DFT results

Calculations on Ge9C (Cm) with GGA-PBE yield a volume of 21.7 Å³/atom.
With PET-OMAD-S (machine-learned potential), we obtain for ordered Ta$_{0.2}$Nb$_{0.8}$N (No. 166) (P = 6 GPa) a volume of 10.3 Å³/atom.
With SevenNet-0 (machine-learned potential), we obtain for HfSiO$_{4}$ (No. 119) a volume of 11.6 Å³/atom. As measured, HfSiO4 (I41/amd) has a volume of 10.73 Å³/atom (diffraction).
With r²SCAN, we obtain for intermetallic IrRh (No. 47) (-1.5% axial strain in the [001] direction) a volume of 13.9 Å³/atom.
With MACE-MPA-0 (machine-learned potential), we obtain for the dysprosium niobium sulfide DyNbS$_{4}$ (No. 119) a volume of 26.0 Å³/atom.
With GGA-PBE, we obtain for SiC (No. 44) a volume of 10.8 Å³/atom. As measured, SiC (R3m) has a volume of 10.33 Å³/atom (diffraction).
Calculations on HfNb4C5 (R-3m) with GGA-PBE yield a volume of 11.5 Å³/atom.
Calculations on the tin silicide SnSi$_{2}$ (No. 8) with GGA-PBEsol yield a volume of 24.3 Å³/atom.
With Stillinger-Weber (force field), we obtain for ordered ZnTe$_{0.25}$Se$_{0.75}$ (No. 215) (P = 2 GPa) a volume of 23.7 Å³/atom.
Calculations on the cadmium manganese telluride CdMnTe$_{2}$ (No. 122) with LDA (remark: not the ground state) yield a volume of 31.5 Å³/atom.
Calculations on the palladium platinum cobalt oxide Pd$_{2}$PtCo$_{3}$O$_{6}$ (No. 12) (under biaxial strain of +1.5% in the (010) plane) with PET-OMAD-S (machine-learned potential) yield a volume of 10.2 Å³/atom.
Calculations on CsCl-type TiRu (under biaxial strain of -0.8% in the (001) plane) with PET-OMAD-S (machine-learned potential) yield a volume of 13.9 Å³/atom. Experiment gives unstrained TiRu (Pm-3m) a volume of 14.47 Å³/atom (diffraction).
Calculations on SnGeSi$_{4}$ (No. 44) (under biaxial strain of +0.5% in the (001) plane) with GFN1-xTB (tight binding) yield a volume of 24.0 Å³/atom.
With MACE-MPA-0 (machine-learned potential), we obtain for B2 NiZn a volume of 12.1 Å³/atom. In experiments on it, the volume is 12.30 Å³/atom (diffraction).
Calculations on ordered Zr$_{0.25}$Ti$_{0.75}$O$_{2}$ (No. 1) (under biaxial strain of +1% in the (001) plane) with GGA-PBE yield a volume of 12.6 Å³/atom.
With r²SCAN, we obtain for Sr2TiMoO6 (I4/m) (remark: doubtful) a volume of 12.3 Å³/atom.
With GGA-PBEsol, we obtain for the scandium yttrium indium nitride Sc$_{2}$YInN$_{4}$ (No. 25) a volume of 12.3 Å³/atom.
Calculations on VMoN2 (P63/mmc) (+1.6% biaxial strain in the (0001) plane) with MACE-MPA-0 (machine-learned potential) yield a volume of 9.6 Å³/atom.
With r²SCAN, we obtain for B1 GeC a volume of 10.3 Å³/atom.
With PET-MAD-S 1.6 (machine-learned potential), we obtain for wurtzite InSb (initial structure: wurtzite) a volume of 35.0 Å³/atom. In experiments on InSb (F-43m), the volume is 33.85 Å³/atom (diffraction).
Calculations on Na (Im-3m) with r2SCAN+D3(BJ) yield a volume of 36.2 Å³/atom. In the lab, it shows a volume of 37.98 Å³/atom (78 K, diffraction).
Calculations on CdS (P3m1) (-1.5% biaxial strain in the (0001) plane) with GGA-PBEsol yield a volume of 24.4 Å³/atom. Experimentally, unstrained CdS (F-43m) has a volume of 24.81 Å³/atom (diffraction).
With GGA-PBE, we obtain for Pb2SeTe (P2/m) (P4/mmm order) a volume of 32.9 Å³/atom.
With LDA, we obtain for L12 PdCu$_{3}$ (No. 221) a volume of 11.7 Å³/atom. In the lab, it shows a volume of 12.56 Å³/atom (diffraction).